Benchmark for EuPdCd (Pnma)

### Volume
| source | value | notes |
|---|---|---|
| PBE+U | 24.79 Å³/atom | calculated |
| r2SCAN | 23.33 Å³/atom | calculated |
| PBE | 23.86 Å³/atom | calculated |
| lab | 23.61 Å³/atom | diffraction |